First-principles data

With PBE+D3, we obtain for PbO (P4/nmm) a static dielectric constant of 17.1. In the lab, PbO (P4/nmm) shows a static permittivity of 25.9 (tetragonal).

Calculations on beta-BeI2 with PBE+D3 yield a lattice constant a of 12.037 Å and a lattice constant c of 21.319 Å. In experiments on it, a = 12.19, c = 21.325 Å (diffraction).

Calculations on C (Fd-3m) (on the r2SCAN structure) with an optimally tuned hybrid yield a calculated least direct gap of 7.56 eV. When C (Fd-3m) is measured, the smallest direct gap is 7.3 eV (ultraviolet reflectance with Kramers-Kronig analysis).

Calculations on cubic Laves phase ZrZn2 with vdW-DF-cx yield a spin moment of Zr of 0.49 μB.

With BLYP, we obtain for 2H-MoSe2 (P6_3/mmc) (remark: it relaxed far from the starting structure) a lattice constant a of 3.412 Å and a lattice constant c of 23.847 Å. In the lab, it shows a = 3.287, c = 12.925 Å (drysdallite).

With PBE+D3, we obtain for MoI2 (Cmce) a spin moment of Mo of 0.00 μB.

Calculations on fergusonite LaNbO4 (C2/c) with r²SCAN+D3 yield a formation energy of -3.44 eV per atom.

With RPA, we obtain for ZnSe (on the r2SCAN structure) a cohesive energy of 2.65 eV per atom. When it is measured, the cohesive energy is 2.58 eV per atom (heats of formation).

With r²SCAN, Reuss's bound at 300 K, we obtain for orthorhombic perovskite ScAlO3 a bulk modulus of 216 GPa. In the lab, it shows a bulk modulus of 218 GPa (orthorhombic perovskite, 298 K).

Calculations on NdB4 (P4/mbm) with LAK yield a volume of 10.9 Å³ per atom. Measurements on NdB4 (P4/mbm) find a volume of 10.56 Å³/atom (diffraction).

With r2SCAN, we obtain for FeSi2 (Cmce) a cohesive energy of 4.95 eV per atom.

Calculations on scheelite-type BaWO4 (I41/a) with rev-vdW-DF2, under hydrostatic pressure yield a bulk modulus of 62 GPa. Experimentally, it has a bulk modulus of 57 GPa (scheelite, powder x-ray diffraction under pressure).

Calculations on c-BN with r2SCAN yield a highest phonon at Γ with LO-TO splitting of 1296 cm⁻¹ and a LO phonon at Γ of 1296 cm⁻¹. As measured, it has a zone-centre LO phonon of 162 meV (zincblende, approximate value, Raman spectroscopy).

With vdW-DF3-opt2, we obtain for Tl3TaS4 (I-43m) a formation energy of -0.70 eV per atom.

With r²SCAN0, we obtain for rock-salt AgCl (Fm-3m) (remark: of the electrons alone, at long wavelengths) a refractive index of 1.98 and a birefringence of 0.000. Measurements on AgCl (Fm-3m) find a refractive index of 2 (infrared).

With LAK, we obtain for FeB-type TiB a lattice constant a of 6.145 Å, a lattice constant b of 3.063 Å and a lattice constant c of 4.585 Å. In experiments on it, a = 6.12, b = 3.06, c = 4.56 Å (diffraction, on the paper's own axes).

Calculations on CeRhIn5 (P4/mmm) with r²SCAN+D4 yield a volume of 23.4 Å³ per atom.

Calculations on SrCd2Sb2 (P-3m1) with HSEsol yield a calculated least direct gap of 0.64 eV.

With PBE, we obtain for trigonal Li2ZrF6 a formation energy of -3.42 eV per atom.

With BEEF-vdW, we obtain for cubic spinel ZnGa2O4 (remark: without LO-TO splitting) a highest zone-center phonon frequency of 654 cm⁻¹. In the lab, it shows a highest zone-centre phonon of 706 cm⁻¹ (powder, Raman).

Calculations on Fe2P-type Pt2Ge with HSEsol yield a formation energy of -0.53 eV per atom.

Calculations on Pd with revPBE+D3 yield an elastic constant C33 of 246 GPa, an elastic constant C44 of 81.9 GPa and an elastic constant C66 of 81.9 GPa. In experiments on it, the C44 is 71.2 GPa (0 K, low-temperature limit).

Calculations on 6H-B phase of Ba3NiSb2O9 with r²SCAN+rVV10 yield a cohesive energy of 5.19 eV per atom.

Calculations on CeNi2Al3 (P6/mmm) with rev-vdW-DF2 yield a volume of 16.1 Å³ per atom.

With r²SCANh, we obtain for Tl3AsSe3 (R3m) a volume of 30.2 Å³ per atom. In the lab, Tl3AsSe3 (R3m) shows a volume of 28.50 Å³/atom (diffraction).

Calculations on NiO (Fm-3m) with B3LYP yield a lattice constant a of 4.220 Å. Experiment gives it a = 4.177 Å (298 K).

With PBE, we obtain for Au (Fm-3m) an elastic constant C33 of 155 GPa, an elastic constant C44 of 26.4 GPa and an elastic constant C66 of 26.4 GPa. Experimentally, it has a C44 of 42 GPa (fcc).

Calculations on Bi12SiO20 (I23) with HSE06 yield a volume of 15.9 Å³ per atom. Experiment gives it a volume of 15.63 Å³/atom (diffraction).

With optB88-vdW, we obtain for Pt a spin moment of Pt of 0.00 μB.

With r²SCAN, corrected for spin-orbit coupling, we obtain for ZnWO4 (P2/c) a formation energy of -2.13 eV per atom. Measurements on it find a formation enthalpy of -1273.8 kJ/mol (monoclinic, 298 K).

With LAK, we obtain for monoclinic KClO3 (P21/m) a formation energy of -0.83 eV per atom. Experimentally, KClO3 (P21/m) has a formation enthalpy of -397.7 kJ/mol (298.15 K, National Bureau of Standards evaluation of thermochemical measurements).

Calculations on perite PbBiO2Cl with r²SCAN, corrected for spin-orbit coupling yield a formation energy of -1.29 eV per atom.